Simulation summary

La2Pt2I (P6_3/mmc) | r2SCAN+rVV10, from the Fermi surface | ⟨ωp⟩ 2.52 eV
KNaAu2H6 (P4/m) | an independent-particle absorption spectrum (r2SCAN, shifted to HSE06's gap) (remark: by direct transitions alone, 0.23 eV above the indirect gap) | photon energy at which the absorption coefficient reaches 1 μm⁻¹ 3.16 eV
OsRhAs2 (P2_1/m) | anisotropic Eliashberg theory in r2SCAN | Tc within anisotropic Migdal-Eliashberg theory at the r2SCAN level 3.1 K
NaLiSb2Te4 (R-3m) | DFT (r2SCAN) (remark: without LO-TO splitting) | highest phonon wavenumber at q = 0 (without LO–TO splitting) 237 1/cm
HfSb2O6 (P3) | DFT (r2SCAN) | volumetric mass density 6.93 g/cm3 | formation energy with respect to competing phases 163 meV per atom | cohesion energy 5.27 eV/atom
NaCl-type CsH | DFT (r2SCAN) | atomic volume 32 Å³ per atom; vs expt.: volume = 32.40 Å³/atom (diffraction)
Li2MgF4 (Fd-3m) | DFT (r2SCAN) | heat of formation -3.4 eV/atom
Th2Sb2AsS (P2_1/m) | r2SCAN+rVV10 | heat of formation -1.4 eV/atom
ZnSc2Se4 (Pnma) | DFT (r2SCAN) | heat of formation -1.6 eV/atom
CaCu4As2 (R-3m) | DFT (r2SCAN) | atomic volume 16 Å³ per atom
ZrNbAs (I4/mmm) | r2SCAN+rVV10 | formation energy with respect to competing phases 38 meV per atom | DOS at EF 0.49 per eV per atom
SrGaSn (P63mc) | DFT-PBE | signed spin polarisation of the current (majority +, minority −) 0.0 %
Nb3ReOs2 (P-3m1) | isotropic Eliashberg theory in PBEsol | isotropic Migdal–Eliashberg critical temperature 15.5 K
CaGaN (P4/nmm) | r2SCAN+rVV10 | atomic volume 16 Å³ per atom; vs expt.: volume = 16.05 Å³/atom (diffraction)
Li2ThSb2 (P-3m1), temperature: 600, carriers: holes, doping: 19 | derived from strained cells' stresses (r2SCAN+rVV10) | compressional wave speed cL 3.7 km s⁻¹
NO2Br (Pmmn) | r2SCAN+D4 | net spin moment 0.0 μ_B/atom
NaPt3AlGe (Imm2) | DFT (r2SCAN) | hyperbolic window width ΔE 0.00 eV | CIELAB chroma 5 | CIELAB lightness 78 | CIELAB a* -1 | CIE b* 5 | minimum plasma energy over polarizations 2.45 eV
KMgBr3 (Cmcm) | r2SCAN, of the electrons alone | refractive index anisotropy (Δn) 0.025 | RI 1.762
Pb2InSe2Cl (P6_3mc) | r2SCAN+rVV10 | heat of formation -0.7 eV/atom
ScIn2GaCl6 (Fm-3m) | r2SCAN+rVV10 | volumetric mass density 3.22 g/cm3 | formation energy with respect to competing phases 107 meV per atom | cohesion energy 3.54 eV/atom
ZrTiO4 (Pc) | DFT (r2SCAN) | electronic contribution to the dielectric constant 5.56 | lowest zone-center optical phonon frequency 139 1/cm | maximum zone-center phonon frequency with LO-TO splitting 833 1/cm | average polar-mode frequency ⟨ω⟩ 266 1/cm
ZnF2 (I41/amd), temperature: 300 | Boltzmann equation in PET-MAD (on a structure that the potential relaxed and DFT didn't) | Λ50 at 300 K (phonon BTE, MLIP) 10.1 nm
NaCaP (P-62m) | r2SCAN+rVV10 | volumetric mass density 2.15 g/cm3 | cohesion energy 3.18 eV/atom
LiBH4 (P4_2/mnm) | hybrid DFT (HSE06) | calculated minimum vertical gap between the valence and conduction bands 7.04 eV